According to r2SCAN meta-GGA, MnFeP (P6$_{3}$mc) has a formation energy of -0.31 eV per atom. According to r2SCAN meta-GGA, α-boron suboxide has a formation energy of -0.75 eV per atom. According to r²SCAN+rVV10, cubic potassium hexachlororhenate has a formation energy of -1.63 eV per atom. Experimentally, it has a formation enthalpy of -1310.4 kJ/mol (298 K). At the r²SCAN+rVV10 level, cadmium tellurite (CdTeO$_{3}$) (Aem2) shows a formation energy of -1.21 eV per atom. As measured, CdTeO3 (phase not stated) has a formation enthalpy of -645.6 kJ/mol (crystalline). At the r²SCAN+rVV10 level, TlSrF$_{3}$ (R3c) shows a formation energy of -3.23 eV per atom. At the HSE06 hybrid DFT level, NaLi$_{2}$NbO$_{4}$ (Pnma) shows a formation energy of -2.41 eV per atom. According to r2SCAN meta-GGA, LiFeS$_{2}$ (P3m1) has a formation energy of -0.82 eV per atom. According to r²SCAN+rVV10, elpasolite cesium sodium gadolinium chloride has a formation energy of -2.52 eV per atom. Experiment gives it a formation enthalpy of -2380 kJ/mol (ideal cryolite (elpasolite), cubic, single crystal, 298 K, solution calorimetry with thermochemical cycle).